Calculated properties

## MnFeB$_{8}$ (P2/m, no. 10)
rev-vdW-DF2 results
largest atomic spin magnetic moment: 0.524 μB

## CdCrMnO$_{4}$ (C2/c, no. 15), applied [100]–[010] shear of +1.8%
AM05 results
largest atomic spin magnetic moment: 3.563 μB

## TiVS$_{3}$Se (P3m1, no. 156)
DFT-HSE06 results
largest atomic spin magnetic moment: 1.172 μB

## CrN (I4/mmm, no. 139)
DFT (LDA) results
largest atomic spin magnetic moment: 1.764 μB
measured: CrN (orthorhombic antiferromagnetic, Pnma): ordered moment 2.36 μB (for Cr, neutron diffraction)

## wolframite-type NiWO$_{4}$, magnetic ordering: ferromagnetic
DFT-HSE06 results
largest atomic spin magnetic moment: 1.727 μB
measured: NiWO4 (P2/c): ordered moment 2.25 μB (single crystal, for Ni, single-crystal neutron diffraction)

## La$_{4}$NiOS$_{6}$ (P6$_{3}$mc, no. 186)
DFT (LDA) results
largest atomic spin magnetic moment: 1.138 μB

## CrSBr (Pmmn), +0.8% uniaxial strain along [001]
DFT (LDA) results
largest atomic spin magnetic moment: 2.670 μB
strain energy: 0.093 meV per atom
σ$_{uniaxial}$ (tensile > 0): 0.178 GPa
measured: unstrained CrSBr (orthorhombic FeOCl-type, Pmmn): ordered moment 3.09 μB (for Cr, 1.8 K, neutron powder diffraction)

## Hf$_{2}$ZrVO$_{8}$ (Pmm2, no. 25), using the Hf$_{2}$ZrNbO$_{8}$ cell parameters
revTPSS results
largest atomic spin magnetic moment: 1.060 μB